First-principles data

* SnSSe [R3m]: DFT-LDA theoretical bandgap 0.30 eV [measured: SnSSe (alloy, P-3m1): band gap 1.59 eV (nanostructure, diffuse reflectance)]
* ordered Hf0.5Ti0.5VO4 [C222], cell parameters taken from HfTiZr2O8: r2SCAN meta-GGA theoretical bandgap 0.00 eV
* BaSnZr2O6 [P4/mmm]: rev-vdW-DF2 theoretical bandgap 3.11 eV
* GaAl2P2As [Imm2], +3% shear strain between [001] and [100]: PBE0@PBE theoretical bandgap 2.62 eV
* SnSi2Ge3 [P3m1], uniaxial strain ∥ [0001]: +2%: GGA-PBEsol theoretical bandgap 0.00 eV
* Ga5N2As3 [C2], -2% (100) biaxial strain: GGA-PBEsol theoretical bandgap 0.36 eV
* ordered Cd0.5Zn0.5S [P-4m2], uniaxial [110] strain of +2%, laterally clamped: HSE06 hybrid DFT theoretical bandgap 2.28 eV
* cubic GaN: HSE06+D3(BJ) theoretical bandgap 2.81 eV [measured: band gap 3.3 eV (zincblende, 0 K)]
* cesium potassium tin fluoride CsKSnF6 [P3m1], cell parameters taken from CsRbSnF6: DFT-LDA theoretical bandgap 5.50 eV
* Al5NP4 [Imm2], uniaxial strain ∥ [010]: +1.6%: PBE+D3(BJ) theoretical bandgap 0.57 eV
* Ta-Nb-W-Al compound TaNb2W4Al [P4/mmm], +3.6% (110) biaxial strain: SCAN theoretical bandgap 0.00 eV
* Al6Te3SeS2, atomically thin sheet: HSE06@PBE theoretical bandgap 2.40 eV
* ordered Sc0.875In0.125N [P2/m], at a pressure of 12 GPa: HSE06 hybrid DFT theoretical bandgap 1.36 eV
* B5AlN6 [R3], uniaxial strain ∥ [0001]: +2%: HSE06@PBE theoretical bandgap 6.60 eV
* hexagonal diamond Si, +1.5% (0001) biaxial strain: DFT-LDA theoretical bandgap 0.32 eV [measured: unstrained Si (4-layer polytype, P63/mmc): band gap 1.2 eV (optical transmission)]
* Ag-Au compound AgAu2 [Immm], -3% (001) biaxial strain: TPSS theoretical bandgap 0.00 eV